Calculated properties

According to v2-sregTM, In3Au3Co3Cu (#156) has a net magnetic moment of 0.30 μB/atom.
According to WC, CrKS2O8 (#147) has a net magnetic moment of 0.25 μB/atom. When it is measured, the saturation moment per atom is 0.25 μB (powder, 1.8 K, magnetisation against field).
At the MGGAC level, NiCuRb2Cl6 (#164) (+2% (0001) biaxial strain, out-of-plane dimension fixed) shows a net magnetic moment of 0.30 μB/atom.
At the B1WC level, FeOBr (P2/c) shows a net magnetic moment of 0.00 μB/atom.
At the PBEsol+SOC level, Tl2Fe3Ti (#123) (remark: doubtful) shows a net magnetic moment of 0.97 μB/atom.
At the r2SCAN level, UCoP2 (P4/nmm) (+1% uniaxial strain along [001]) shows a net magnetic moment of 0.65 μB/atom.
According to HSE06, FePdOTe (#59) (up-up-down-down spin configuration) has a net magnetic moment of 0.00 μB/atom.
According to LDA, CoCu (Pm-3m) has a net magnetic moment of 0.70 μB/atom.
According to r2SCAN, Co2Au3In2Bi (Pmm2) has a net magnetic moment of 0.43 μB/atom.
At the r2SCAN level, Cd3MnMg4S4Te4 (#8) (+3% uniaxial deformation along [010]) shows a net magnetic moment of 0.31 μB/atom.
According to HSE03, UKCsBr6 (#216) (+1.5% (111) biaxial strain, out-of-plane dimension fixed) has a net magnetic moment of 0.22 μB/atom.
According to PBEsol, Tl2VF4 (#139) ((110)-plane biaxial strain: -1%) has a net magnetic moment of 0.40 μB/atom.
According to PBEsol, AlFeLa2O6 (#123) has a net magnetic moment of 0.13 μB/atom.
At the r2SCAN level, SbRuO3 (#221) (remark: doubtful) shows a net magnetic moment of 0.23 μB/atom.
At the HISS level, beta1-potassium hexafluorouranate(IV) shows a net magnetic moment of 0.22 μB/atom.
According to LDA, silver chromium thiophosphate (AgCrP2S6) (#13) (remark: not the ground state) has a net magnetic moment of 0.30 μB/atom.
According to PBEsol, Ni5Co2Sn (I4/mmm) has a net magnetic moment of 0.63 μB/atom.
According to v2-sregTM, MnTiAs (#189) (UUD spin structure) has a net magnetic moment of 0.10 μB/atom.
According to v2-sregTM, Ni9Co2As (#123) ((001)-plane biaxial strain: -0.8%) has a net magnetic moment of 0.71 μB/atom.
According to PBEsol, RuSr2LiO6 (#87) has a net magnetic moment of 0.03 μB/atom.
According to HSE06, MnAgF3 (#221) (cell parameters taken from AgZnF3) has a net magnetic moment of 1.00 μB/atom.
At the MS-B86bl level, FeTlNa2O4 (#10) shows a net magnetic moment of 0.00 μB/atom.
At the AM05 level, Co3Pd2Ge3 (P3m1) (on the lattice of Co3Pd2Ni3) shows a net magnetic moment of 0.25 μB/atom.
According to WC, Mn6ZrGe6 (#191) (120° magnetic order) has a net magnetic moment of 0.00 μB/atom.